Simulation summary

Q: What does SevenNet-l3i5+D3(BJ) (machine-learned potential) give for GaNO4 (I-4)?
A: The min. optical phonon freq. at Γ (imag. as negative) is 160.0 cm⁻¹.

Task: estimate the PET-OMat-S (machine-learned potential) result for LuCo3Ag2 (P6/mmm).
Answer: volume 16.0 Å³ per atom

Q: What does optB86b-vdW give for tetragonal ordered AlP0.5As0.5 (P-4m2) (ε_biax = -1.2% in the (001) plane)?
A: The volume is 21.6 Å³ per atom.

Task: estimate the SevenNet-l3i5 (machine-learned potential) result for IrCuAl2 (Cmmm) (remark: without LO-TO splitting).
Answer: ω_max(Γ) 383 cm⁻¹

Task: estimate the DFT (PBEsol) result for AlIn2GaSe6 (R3).
Answer: calculated band gap Eg 0.00 eV

Task: estimate the DFT-LDA result for orthorhombic Ge1 O6 Si2 (C222) (at a pressure of 12 GPa) (remark: doubtful).
Answer: directional harmonic mean hole mass ⟨1/mh*⟩⁻¹ 1.760 m₀

Experiment gives LiMnO2 (Pmmn) an ordered moment of 3.69 μB (for Mn, 11 K, neutron powder diffraction).
Task: estimate the revPBE result for O3-lithium manganese(III) oxide (R-3m) (remark: not the ground state).
Answer: electronic density of states near the Fermi level (within about 0.2 eV) 0.675 states/eV per atom, average Fermi velocity 1.453 10⁵ m/s, spin polarisation in the vicinity of the Fermi level 99.50 % and maximum local spin moment 3.723 μB

Experiment gives MoO3 (molybdite, Pnma) a density of 4.71 g/cm³ (299 K, X-ray density).
Q: What does r²SCAN+D3(BJ) give for orthorhombic MoO3 (molybdenum(VI) oxide) (Ama2)?
A: The ρ_calc is 3.940 g cm⁻³.

Q: What does r2SCAN meta-GGA give for a sheet of VPBr (+1% biaxial strain in its plane)?
A: The calculated band gap Eg is 0.00 eV.

Task: estimate the EAM (force field) result for orthorhombic Mo6 Ti1 (Fmmm).
Answer: volume 15.9 Å³ per atom

Task: estimate the DFT (PBE) result for orthorhombic Co2 Pd1 Pt1 (Cmmm) (AFM stacking of FM (001) layers).
Answer: ρ_calc 13.02 g cm⁻³ and mean nearest-neighbour (NN) spacing 2.647 angstrom

Task: estimate the DFT (PBE) result for L12 Pt3Ga (Pm-3m) (+3% uniaxial strain along [001]).
Answer: electronic density of states near the Fermi level (within about 0.2 eV) 0.705 states/eV per atom, average Fermi velocity 3.358 10⁵ m/s and uniaxial stress (tension positive) 5.558 GPa

Experiment gives SrS (Fm-3m) a zone-centre TO phonon of 185 cm⁻¹.
Task: estimate the DFT (PBE) result for rock-salt strontium sulfide (Fm-3m) (remark: without LO-TO splitting).
Answer: ω_max(Γ) 173 cm⁻¹

Q: What does DFT (PBE) give for orthorhombic Bi1 F2 N2 V1 (Cmmm) (sheared by +4.5% between the [001] and [100] axes)?
A: The electronic density of states near the Fermi level (within about 0.2 eV) is 0.330 states/eV per atom, the spin polarisation in the vicinity of the Fermi level is 13.50 %, the maximum local spin moment is 1.106 μB, the energy difference ΔE with respect to the unstrained lattice is 5.988 meV per atom and the τ is 3.005 GPa.

Q: What does DFT (PBEsol) give for Ba2YBiO6 (P4/mmm) (remark: doubtful)?
A: The calculated band gap Eg is 0.42 eV.

Task: estimate the DFT (PBEsol) result for monoclinic Cu2 Na2 O6 Te1 (C2/m) ([001] axis strained uniaxially by +0.5%).
Answer: longest Cu bond length in the first coordination shell 1.981 angstrom and mean ε_trans -0.063 %

Q: What does vdW-DF2 give for an atomically thin sheet of Se1 Te1 W1 (uniaxially strained by +1.5% along a shortest lattice vector)?
A: The calculated band gap Eg is 0.00 eV.

Q: What does r²SCAN0 give for orthorhombic FeVO4 (ferric vanadate) (Cmcm) (sheared by +2.25% between the [001] and [010] axes) (remark: not the ground state)?
A: The magnetic moment per atom is 0.83 Bohr magnetons per atom.

Task: estimate the DFT (PBEsol) result for AlGa3N4 (P3m1).
Answer: θD from the mean sound velocity 664.7 K

Task: estimate the PBE+D3(BJ) result for In2TeSe (R3m) (-3% biaxial strain in the (0001) plane).
Answer: min. optical phonon freq. at Γ (imag. as negative) 33.87 cm⁻¹

Task: estimate the r²SCAN+D4 result for monoclinic ordered Mg0.2Zn0.8O (C2/m) (ε_biax = -0.5% in the (001) plane).
Answer: me* 0.25 m₀

Q: What does DFT (PBE) give for triclinic As1 Bi3 O7 (P-1)?
A: The heat of formation is -1.23 eV/atom.

Task: estimate the rev-vdW-DF2 result for GeI4 (P-43m).
Answer: calculated band gap Eg 0.54 eV

Q: What does MACE-MPA-0 (machine-learned potential) give for Ba2ZrSnO6 (Fm-3m) (at 1.5 GPa)?
A: The volume is 14.8 Å³ per atom.